First-principles data

r2SCAN+rVV10 gives beta-dialuminium titanium pentaoxide a cell volume per atom of 10.1 Å³/atom.
DFT (PBEsol) gives Pd3CuGa2 [P4/mmm] a cell volume per atom of 13.8 Å³/atom.
DFT (PBEsol) predicts that platinum (+0.5% biaxial strain in the (110) plane) has a cell volume per atom of 15.1 Å³/atom. As measured, unstrained Pt (Fm-3m) has a volume of 15.08 Å³/atom (diffraction).
DFT (PBEsol) gives PtZnSi (platinum zinc silicide) [P4/nmm] a cell volume per atom of 16.3 Å³/atom.